Calculated properties

Within r2SCAN meta-GGA, Pt (platinum) (#225) is found to have an elastic constant C44 of 62.86 GPa, a Poisson's ratio from the Hill-averaged bulk and shear moduli of 0.406, an aggregate compressional wave velocity V_P of 4.049 km/s, a polycrystalline shear wave velocity of 1.608 km/s and a Θ_D (elastic) of 218.4 K. Experimentally, it has a C44 of 77 GPa (fcc), a Poisson's ratio of 0.387 (annealed), a longitudinal speed of sound of 3.96 km/s (298 K), a transverse speed of sound of 1730 m/s (293 K) and a Debye temperature of 225 K (average value).
Within MACE-MPA-0 (machine-learned potential), TaTi₂Co₈Ni (#25) is found to have a Voigt–Reuss–Hill shear modulus of 98.46 GPa, an aggregate Young's modulus Y (VRH) of 254.8 GPa, a Poisson's ratio from the Hill-averaged bulk and shear moduli of 0.294, an aggregate compressional wave velocity V_P of 5.994 km/s, a polycrystalline shear wave velocity of 3.237 km/s and a Θ_D (elastic) of 471.4 K.
FeCoPtNi (#25) (under uniaxial strain of +1.6% in the [010] direction) was studied in GGA-PBEsol, where its V/N equals 12.0 Å³/atom.
Within PET-OMat-S (machine-learned potential), BaSc₂Zr (#187) is found to have a minimum optical phonon frequency ω_min at the Γ point (imaginary modes negative) of 23.03 1/cm.
Within GGA-PBE, WNb₂C₃ (#164) (P = 7.5 GPa) is found to have an a of 3.122 Å, a c of 7.638 Å, a mass density of 10.45 g/cm^3, an average nearest-neighbour interatomic distance of 2.196 Å, a min. Nb–1NN distance of 2.213 Å and a maximum distance from Nb to its first-shell neighbors of 2.228 Å.
ordered W₀.₂₅Mo₀.₇₅ (#65) (-4.5% uniaxial deformation along [010], cell otherwise fixed) was studied in EAM (force field) (remark: without LO-TO splitting), where its highest-frequency Γ mode without LO–TO splitting equals 284 1/cm.
Within r2SCAN meta-GGA, alpha-boron suboxide (under uniaxial strain of -1.5% in the [0001] direction) is found to have a V/N of 7.2 Å³/atom. In experiments on unstrained B6O (R-3m), the volume is 7.37 Å³/atom (diffraction).
Within r2SCAN meta-GGA, hexagonal close-packed niobium (remark: doubtful: it includes the strain energy of another functional's geometry) is found to have an energy relative to bcc of 310.6 meV/atom.
Within GGA-PBE, La₂Co₂AlAs (#99) ((001)-plane biaxial strain: +1.5%) is found to have a DOS within ~0.2 eV of E_F of 0.674 states/eV per atom, a spin polarisation of the electronic states near the Fermi level of 7.96 %, a largest atomic spin magnetic moment of 0.667 μ_B, a strain-induced change in total energy of 3.238 meV/atom and a mean in-plane normal stress in the tension-positive convention of 1.655 GPa.
YSiGeNbS8 (I-4m2) (-3% biaxial strain in the (001) plane) was studied in DFT-LDA, where its V/N equals 20.1 Å³/atom.
Na₂MnZnSb₂ (#115) ((001)-plane biaxial strain: +3%) was studied in GGA-PBE, where its calculated band gap E_g equals 0.45 eV.
Within rigid-ion Morse (force field), ordered Ge₀.₂₅Si₀.₇₅O₂ (#12) ((001)-plane biaxial strain: -1.6%) (remark: without LO-TO splitting) is found to have a highest-frequency Γ mode without LO–TO splitting of 1046 1/cm.